formula & space group & experiment & theory & remark & result \\
\hline
hP12-WB$_2$ & - & - & PBE0 & - & formation energy -0.3 eV/atom \\
Be4B & P4/nmm & a = 3.369, c = 7.05 Å (diffraction) & rev-vdW-DF2 & - & lattice constant a 3.340 Å; lattice constant c 7.001 Å \\
FeB-type HfSi & Pnma & volume 16.97 Å³/atom (diffraction) & DFT (PBEsol) & - & volume 17 Å³/atom \\
Cs1 Cu1 S6 & P$\bar{1}$, triclinic & - & revPBE & it relaxed far from the starting structure & lattice constant a 8.140 Å; lattice constant b 13.097 Å; lattice constant c 11.648 Å; cell angle α 75.52 degrees; cell angle β 81.20 degrees; cell angle γ 78.45 degrees \\
rock-salt EuS & - & formation enthalpy -106.7 kcal/mol (298 K) & HSEsol & - & formation energy -2.4 eV/atom \\
Eu3 S4 & I$\bar{4}$3d, cubic & a = 8.537 Å (Th3P4 type) & RPBE & - & lattice constant a 8.699 Å \\
Se3 Zr1 & P2$_1$/m, monoclinic & volume 23.89 Å³/atom (diffraction) & r2SCAN meta-GGA & - & volume 25 Å³/atom \\
alpha-P$_4$S$_3$ & - & volume 24.29 Å³/atom (diffraction) & r2SCAN+D3 & - & volume 24 Å³/atom \\
B3 Ca4 La1 O10 & Cm, monoclinic & - & r2SCAN+D3 & - & calculated least direct gap 5.01 eV \\
Cr2 N1 & P$\bar{3}$1m, trigonal & a = 4.811 Å (hexagonal) & HSE06 hybrid DFT & - & lattice constant a 4.988 Å; lattice constant c 4.625 Å \\
C14 ZrAl$_2$ & - & formation enthalpy -40.8 kcal/mol (298 K) & revTPSS & - & formation energy -0.6 eV/atom \\
α-NiS & P63/mmc & bulk modulus 156 GPa (NiAs type, isothermal, powder XRD) & RPBE & - & bulk modulus 94 GPa \\
L12 LaPd3 & Pm-3m & a = 4.225 Å (diffraction) & HSE06+D3 & - & lattice constant a 4.113 Å \\
CdSiP2 & I-42d & Debye temperature 282 K (chalcopyrite) & r2SCAN meta-GGA & - & longitudinal speed of sound 5.96 km/s; transverse speed of sound 3.29 km/s; Debye temperature 391 K \\
CsCl-type YIr & - & volume 19.65 Å³/atom (diffraction) & vdW-DF2 & - & volume 22 Å³/atom \\
Pd & Fm$\bar{3}$m, cubic & - & RPBE & - & magnetic moment 0.3 μB/atom \\